Computed values

## NbTi3Si3Ge (space group Pm), neutral Ge-on-Si antisite (site 3 of 3), 32-atom cell, from the pure elements
PBEsol results
formation energy E_f: 0.26 eV

## CuPt-ordered InAlP2 (space group R3m), (11-20) surface, 10.1 Å film
HSE06@PBE results
ionization energy: 5.86 eV

## In3Al2P2As3 (space group Cm), neutral In-on-Al antisite (next to 3 As and 1 P), 30-atom cell, from the pure elements
MACE-MPA-0 (machine-learned potential) results
formation energy E_f: 0.52 eV

## SnSSe (space group C2/m, no. 12)
HSE06@PBE results
calculated band gap: 1.36 eV
observed: SnSSe (alloy, P-3m1): band gap 1.59 eV (nanostructure, diffuse reflectance)

## InSe (space group R3m, no. 160), freestanding sheet, 2 layers
LDA results
ionization energy: 5.67 eV

## HfN (space group P63/mmc, no. 194), (10-10) surface plane, 10.8 Å film
PW91 results
remark: doubtful: it includes the strain energy of another functional's geometry
surface energy per unit area: 2.22 J m⁻²

## GaAlN2 (space group P3m1, no. 156), neutral native Ga interstitial (Ga_i), 36-atom cell
PW91 results
remark: doubtful: the moment doesn't fit the electron count, so bands are partly filled on this k-mesh
calculated largest eigenvalue gap in the neighborhood of the Fermi level: 1.777 eV
calculated energy of the lowest unoccupied state relative to the highest occupied state: 0.000 eV

## Ga5P2As2Sb (space group Imm2, no. 44)
r²SCAN results
remark: doubtful: it includes the strain energy of another functional's geometry
E_form: -0.40 eV per atom

## CdHgSTe (space group P3m1, no. 156)
Stillinger-Weber (force field) results
Hill-averaged shear modulus G_H: 20.67 GPa
Hill-averaged Young's modulus: 54.63 GPa
elastic constant C11: 78.81 GPa
elastic constant C12: 39.48 GPa
elastic constant C13: 34.36 GPa
elastic constant C33: 85.62 GPa

## chalcopyrite CuTlSe2, (110) surface plane, 6.2 Å film
LDA results
calculated min. direct gap: 0.324 eV

## Pb2SSe (space group R-3m, no. 166), (11-20) surface plane, 6.4 Å film
PBE results
surface energy per unit area: 0.59 J m⁻²

## Al2GaAs3 (space group I-4m2, no. 119), (100) surface plane, 8.0 Å film
HSE06 results
calculated band gap: 1.77 eV